Computed values

With DFT-PBEsol, we obtain for ordered Mg₀.₄Zn₀.₆Te in Imm2, No. 44 a calculated band-gap energy of 1.55 eV.

Calculations on BaZnO2 in P3121 with HISS yield a calculated band-gap energy of 4.77 eV.

Calculations on Li2PbS3 in Imm2 with RS-DDH yield a calculated band-gap energy of 2.07 eV.

Calculations on Ca₂BiSbO₆ in R3̄, No. 148 with DFT-HSE06 yield a calculated band-gap energy of 3.76 eV.

Calculations on BeMg₂Zn₂Te₅ in R3m, No. 160 with DFT-HSE06 yield a calculated band-gap energy of 2.59 eV.

With DFT-HSE06, we obtain for Ca2AsF in Pmmn a calculated band-gap energy of 1.76 eV.

Calculations on ordered InP₀.₅As₀.₃₇₅Sb₀.₁₂₅ in P3m1, No. 156 with r2SCAN+rVV10 yield a calculated band-gap energy of 0.00 eV.

Calculations on WZr₃C₄ in Amm2, No. 38 with r2SCAN+SOC yield a calculated band-gap energy of 0.00 eV.

With DD-r2SCANH, we obtain for ordered MgSn₀.₅Ge₀.₅O₃ in R3, No. 146 a calculated band-gap energy of 6.56 eV.

With DFT-PBEsol, we obtain for HfNbSnC in P3̄m1, No. 164 a calculated band-gap energy of 0.00 eV.

With DFT-HSE06, we obtain for Na₂ScInI₄Br₂ in P1̄, No. 2 a calculated band-gap energy of 2.74 eV.

Calculations on gamma′-trinickel aluminide (+2% uniaxial strain along [001]) with DFT-HSE06 yield a calculated band-gap energy of 0.00 eV. Experimentally, unstrained Ni3Al (Cu3Au type, Pm-3m) has a band gap of 0 eV (a metal, no gap).

Calculations on ordered RbAgSe₀.₅Te₀.₅ in P6̄m2, No. 187 with DFT-HSE06 yield a calculated band-gap energy of 0.71 eV.

With DFT (LDA), we obtain for Zr₆GaSi in P6̄m2, No. 187 a calculated band-gap energy of 0.00 eV.

Calculations on CoAu₂CuSn₂ in Immm, No. 71 (+1.5% uniaxial strain along [100]) with DFT-PBEsol (remark: not the ground state) yield a calculated band-gap energy of 0.00 eV.

With PBE0@PBE, we obtain for GaBNP in P3m1, No. 156 (-3.6% biaxial strain in the (0001) plane) a calculated band-gap energy of 2.02 eV.

With DFT-PBEsol, we obtain for B31 nickel monosilicide (+2% biaxial strain in the (100) plane, other dimensions held) a calculated band-gap energy of 0.00 eV. Experiment gives unstrained NiSi (Pnma) a band gap of 0 eV (metallic, no gap).

Calculations on LiScAuTl in F4̄3m, No. 216 with DFT-HSE06 yield a calculated band-gap energy of 0.27 eV.

With DFT-HSE06, we obtain for calcium monotelluride (CaTe) in P6₃/mmc, No. 194 (+1.5% uniaxial strain along [1-100], other dimensions held) a calculated band-gap energy of 2.47 eV. As measured, unstrained CaTe (Fm-3m) has an optical gap of 4.1 eV.

With optB86b-vdW, we obtain for zinc pyroarsenate (Zn₂As₂O₇) in C2/m, No. 12 (on the lattice of Mn2As2O7) a calculated band-gap energy of 1.91 eV.

With evGW@r2SCAN, we obtain for scandium trichloride (ScCl₃) in R3̄, No. 148 a calculated band-gap energy of 8.10 eV.

With DFT-HSE06, we obtain for Sc₂Ni₂Te in P6̄m2, No. 187 (on the lattice of Y2Ni2Te) a calculated band-gap energy of 0.00 eV.

Calculations on GaB₄P₄Sb in Imm2, No. 44 with optPBE-vdW yield a calculated band-gap energy of 0.00 eV.

With DFT-r2SCAN, we obtain for Pt₃Au₂ in P3̄m1, No. 164 (+1% biaxial strain in the (11-20) plane) a calculated band-gap energy of 0.00 eV.